With BEEF-vdW, we obtain for B2 ScIr (Pm-3m, #221) a mean atomic volume of 17 A^3/atom. As measured, ScIr (Pm-3m) has a volume of 16.48 Å³/atom (diffraction).
With rVV10, we obtain for CsBi3Se5 (Pnma) a mean atomic volume of 34 A^3/atom. Experiment gives CsBi3Se5 (Pnma) a volume of 32.86 Å³/atom (293 K, diffraction).
With BLYP, we obtain for CaCl2-type CaBr2 (Pnnm) a mean atomic volume of 36 A^3/atom. Experimentally, it has a volume of 32.74 Å³/atom (diffraction).
Calculations on monazite-(Nd) (neodymium phosphate) with DFT (LDA) yield a mean atomic volume of 12 A^3/atom. Experimentally, it has a volume of 12.14 Å³/atom (diffraction).
With PBE+U, we obtain for 2H-tungsten diselenide (P63/mmc, #194) a mean atomic volume of 24 A^3/atom. In experiments on it, the volume is 20.26 Å³/atom (diffraction).
Calculations on BiTeCl (P63mc) with PBE0 yield a mean atomic volume of 36 A^3/atom.
With AFQMC, we obtain for cubic magnesium silicide (r2SCAN-optimized structure) (remark: in a supercell of 12 atoms, carried to the infinite crystal by the RPA) a mean atomic volume of 21 A^3/atom. Experimentally, it has a volume of 21.34 Å³/atom (diffraction).
Calculations on CaMg2Bi2 (P-3m1, #164) with vdW-DF-cx yield a mean atomic volume of 30 A^3/atom. When it is measured, the volume is 29.76 Å³/atom (diffraction).
Calculations on Na2ZnGe2Se6 (I4/mcm, #140) with MS2 yield a mean atomic volume of 26 A^3/atom. When Na2ZnGe2Se6 (I4/mcm) is measured, the volume is 25.62 Å³/atom (293 K, diffraction).
With revTPSS, we obtain for fluorapatite (calcium fluoride phosphate) a mean atomic volume of 13 A^3/atom. In experiments on it, the volume is 12.50 Å³/atom (diffraction).
With MS2, we obtain for TiRh (P4/mmm, #123) a mean atomic volume of 15 A^3/atom. When it is measured, the volume is 14.95 Å³/atom (diffraction).
With vdW-DF-cx, we obtain for zinc-blende magnesium sulfide a mean atomic volume of 23 A^3/atom. As measured, MgS (Fm-3m) has a volume of 17.61 Å³/atom (diffraction).
Calculations on barium pentatitanate (P21/c, #14) with PBE+D3 yield a mean atomic volume of 12 A^3/atom. Experiment gives it a volume of 11.77 Å³/atom (diffraction).
Calculations on orthorhombic Ag2SO4 (Fddd) with MS2 yield a mean atomic volume of 14 A^3/atom. When it is measured, the volume is 13.40 Å³/atom (diffraction).
Calculations on C40 niobium disilicide with HSEsol yield a mean atomic volume of 14 A^3/atom. Experimentally, NbSi2 (P6222) has a volume of 14.60 Å³/atom (diffraction).
Calculations on bismite (bismuth(III) oxide) with BLYP yield a mean atomic volume of 19 A^3/atom. In experiments on Bi2O3 (P21/c), the volume is 16.47 Å³/atom (diffraction).
Calculations on K2AgIn3Se6 (C2/c) with HSEsol yield a mean atomic volume of 30 A^3/atom. In experiments on K2AgIn3Se6 (C2/c), the volume is 29.69 Å³/atom (293 K, diffraction).
Calculations on lithium metasilicate (Cmc21, #36) with MACE-MPA-0 (a learned potential that was trained on PBE), at its own relaxed structure and not DFT's yield a mean atomic volume of 10 A^3/atom. Experimentally, it has a volume of 9.83 Å³/atom (298 K, diffraction).
With revTPSS, we obtain for strontium thiogallate (Fddd, #70) a mean atomic volume of 24 A^3/atom.
With optB88-vdW, we obtain for C16 Zr2Ni (I4/mcm) a mean atomic volume of 18 A^3/atom. Measurements on it find a volume of 18.47 Å³/atom (diffraction).
Calculations on Th3P4-type La3Se4 with optB88-vdW yield a mean atomic volume of 27 A^3/atom. In the lab, La3Se4 (I-43d) shows a volume of 26.45 Å³/atom (diffraction).
Calculations on CsCuZrS3 (Cmcm, #63) with B3LYP yield a mean atomic volume of 26 A^3/atom.
Calculations on antimony trifluoride (Ama2, #40) with HSE06+D3 yield a mean atomic volume of 16 A^3/atom. As measured, SbF3 (Ama2) has a volume of 16.76 Å³/atom (diffraction).
With HSE06+D3, we obtain for Ba3Bi2TeO9 (P-3c1, #165) a mean atomic volume of 16 A^3/atom. Measurements on Ba3Bi2TeO9 (P-3c1) find a volume of 16.41 Å³/atom (diffraction).